| crystal | space group | measured | functional | calculated band-gap energy [eV] |
|---|---|---|---|---|
| rhombohedral Ti₃Ag₂N₂ | R-3m | - | DFT (r2SCAN) | 0.00 |
| Ba2Sr2GeTe2 | Fdd2 | - | r²SCANh | 1.47 |
| trigonal ThZrBe₂Si₂ | P-3m1 | - | DFT (r2SCAN) | 0.00 |
| Hf2ZrN4 | I-42d | - | DFT (r2SCAN) | 1.19 |
| monoclinic Bi₂CoIrSe₂ | P2₁ | - | hybrid DFT (HSE06) | 0.00 |
| monoclinic Cs₄NaSnWO₃F₉ | P2₁/m | - | hybrid DFT (HSE06) | 5.31 |
| defect chalcopyrite CdAl2Se4 | I-4 | band gap = 3.08 eV (13 K, optical energy gap) | r²SCAN+rVV10 | 2.68 |
| tetragonal TlBa₂ReO₆ | I4/m | - | DFT (r2SCAN) | 1.10 |